When the monoclinic manganese(II) metavanadate (010) surface (MnV₂O₆-terminated, with MnV₂O₆ beneath, from the bulk band edges) is calculated with r²SCAN+U, the ionization potential (IP) is 5.99 eV.

When the NaCl-type strontium monotelluride (110) surface (SrTe-terminated, with SrTe beneath, from the bulk band edges) is calculated with HSE06, the electron affinity (EA) is 2.49 eV. In the lab, SrTe (Fm-3m) shows an electron affinity of 2.4 eV (temperature dependence of conductivity and thermionic emission).

When the B2 NiGa (111) surface (Ga-terminated, with Ni beneath) is calculated with r2SCAN, the WF is 4.75 eV.

When orthorhombic Ca₄SiN in Cmcm is calculated with r²SCAN+rVV10, the exfoliation energy per unit area is 55.5 meV Å⁻², the E_exfol/atom is 149 meV/atom, the exfoliation energy E_exf referenced to a more stable stacking sequence is 59.9 meV Å⁻², the Fermi-level DOS of the isolated layer is 0.08 per eV per atom and the valence–conduction band overlap in the monolayer is 0.04 eV.

We ran r2SCAN on the Cu3Au-type HfIr₃ (100) surface (terminated by 2 Ir, with HfIr beneath) and found that its WF is 5.05 eV.

When trigonal germanium(II) iodide (GeI₂) in P-3m1 is calculated with r²SCAN+rVV10, the exfoliation energy per unit area is 13.5 meV Å⁻², the E_exfol/atom is 70 meV/atom and the single-layer ionization energy (IE) is 6.01 eV.

We ran r2SCAN on the tetragonal Pd₅GaP (101) surface in P4/mmm (terminated by half a plane of Pd, with Pd and Pd beneath) and found that its E_surf is 1.47 J/m^2.

When the trigonal BaPtTaO₆ (11-22) surface in P312 (O-terminated, with 2 O beneath) is calculated with r2SCAN, the azimuthally averaged tensile surface stress is 0.3 N/m.

When a neutral P vacancy in TiRuP in P-62m (site 1a at 0 0 0, P-rich) is calculated with r2SCAN, the formation energy before relaxation is 3.25 eV and the change in total magnetic moment is 0.0 μB.

When the tetragonal Tm₃Al₂ (101) surface in P4₂/mnm (Al-terminated, with Tm beneath) is calculated with r2SCAN, the E_surf is 1.29 J/m^2.

When Mg on Hf's site next to a vacancy of O in monoclinic HfO2 in P21/c is calculated with HSE06, the binding energy (isolated defects minus complex) for Fermi level in the middle of the gap is 1.78 eV, the binding energy (isolated defects minus complex) for Fermi level at the conduction band minimum is -0.41 eV and the binding energy (isolated defects minus complex) for neutral pair from neutral constituents is 6.79 eV.

When the tetragonal Sr₂GaNbO₆ (100) surface in I4/m (terminated by 2 O, with Sr₂GaNbO₂ beneath, from the bulk band edges) is calculated with r2SCAN, the electron affinity (EA) is 2.92 eV.

We ran HSE06 on a copper monovacancy in orthorhombic Cu₃PSe₂S₂ in Pmn2₁ (position 2a, x/a = 0, y/b = 0.17, z/c = 0) and found that its acceptor level (0/-) above Ev is 0.06 eV and its acceptor level (0/-) below Ec is 1.51 eV.

We ran r²SCAN+rVV10 with HSE06 band edges on an indium monovacancy in monoclinic Bi₃InSn₂Se₈ in C2/m (growth conditions most conducive to defect formation) and found that its defect formation energy of the +3 charge state for EF at the valence band edge is 1.49 eV, its defect formation energy of the -2 charge state for EF at the valence band edge is 2.49 eV and its defect formation energy of the -3 charge state for EF at the valence band edge is 2.61 eV.

When the triclinic BaAg₂VSe₃S (1-11) surface in P1 (Se-terminated, with Se and BaAg₂V beneath and, on the other side, SeS-terminated, with BaAg₂V beneath) is calculated with r²SCAN+rVV10, the average surface energy is 0.39 J/m^2 and the azimuthally averaged mean surface stress (tensile > 0) is 0.9 N/m.

We ran r2SCAN on the (100) surface of GdSnO in P4/nmm (ending in half a plane of GdSnO over GdSnO) and found that its azimuthally averaged tensile surface stress is -0.3 N/m.